Measurements on Na2S (Fm-3m) find a volume of 23.39 Å³/atom (diffraction). At the DFT (PBEsol) level, cubic sodium monosulfide shows a cell volume per atom of 22.9 Å3/atom.
As measured, Mn2VGa (Fm-3m) has a = 6.095 Å (diffraction). According to r2SCAN meta-GGA, Heusler Mn2VGa has a cell parameter a of 6.052 angstrom.
According to vdW-DF-cx, HgIn2Te4 (I-42m) has a formation enthalpy of -0.22 eV atom⁻¹.
Experiment gives Os2Si3 (Pbcn) a volume of 13.74 Å³/atom (diffraction). According to RPBE, Os2Si3 (osmium sesquisilicide) (Pbcn) has a cell volume per atom of 14.4 Å3/atom.
In the lab, Sc (P63/mmc) shows a volume of 24.97 Å³/atom (diffraction). According to vdW-DF3-opt2, hcp scandium (P6_3/mmc) has a cell volume per atom of 23.8 Å3/atom.
According to r2SCAN0, diopside (calcium magnesium disilicate) has a computed bandgap of 8.34 eV.
At the r2SCAN+D3 level, K2Mn(SO4)2·2H2O (P-1) (remark: D3 may have made this false) shows a computed bandgap of 3.99 eV.
According to r2SCAN+U, NaV2O5 (Pmmn) (remark: in its own antiferromagnetic order) has a total magnetic moment per atom of 0.00 μB/atom.